Computed values

monoclinic Zn3Sb2S2Cl8 (space group C2/m, No. 12) | PBE+D3(BJ) | electron band mass: 0.75 m₀
cubic perovskite lanthanum aluminate, under biaxial strain of +1.5% in the (001) plane, other dimensions fixed | HSE06@PBE | calculated energy band gap: 5.0 eV; vs observed: unstrained LaAlO3 (perovskite): band gap 5.6 eV (d-state bandgap)
rhombohedral CuBS2 (space group R3m, No. 160) | r2SCAN meta-GGA | calculated energy band gap: 0.4 eV; vs observed: CuBS2 (I-42d): optical gap 3.61 eV (at an unstated temperature, by diffuse reflectance, on a powder)
B2 AgCd | PBEsol+D3(BJ) | B0: 123 GPa
tetragonal SnSi4C5 (space group I-4m2, No. 119), biaxially strained by +3% in the (100) plane | PET-OMAD-S (machine-learned potential) | strain energy per atom: 28.75 meV per atom | half-trace of the in-plane stress tensor (compression negative): 12.91 GPa
tetragonal Hf5V4Fe11 (space group I4/m, No. 87) | DFT (PBE) | average volume per atom: 14 A^3/atom
monoclinic HfSi3O8 (space group P2, No. 3) | DFT (PBE) | wavenumber of the lowest-lying optical phonon at the Brillouin zone centre (negative if imaginary): 127.8 cm⁻¹ | direction-averaged optical dielectric constant: 4.032 | long-wavelength index of refraction (isotropic average): 2.008
SnMoS4 (space group P-6m2), +2.4% biaxial strain in the (0001) plane | vdW-DF-C09 | average volume per atom: 20 A^3/atom
wurtzite lithium bromide, [1-100] axis strained uniaxially by -1.5% | B3PW91 | calculated smallest direct gap: 6.633 eV; vs observed: unstrained LiBr (Fm-3m): band gap 7.6 eV
cubic Ge3As4 (space group Fd-3m, No. 227) | SevenNet-0 (machine-learned potential) | average volume per atom: 23 A^3/atom
InAl3N4 (space group P3m1) | PET-OMat-S (machine-learned potential) (remark: without LO-TO splitting) | highest phonon wavenumber at q = 0 (without LO–TO splitting): 800 cm⁻¹
Pt4Pd2Si3 (space group Amm2), +3.38% shear strain between [010] and [100] | AM05 | N(E) within ~0.2 eV of EF: 0.230 states/eV per atom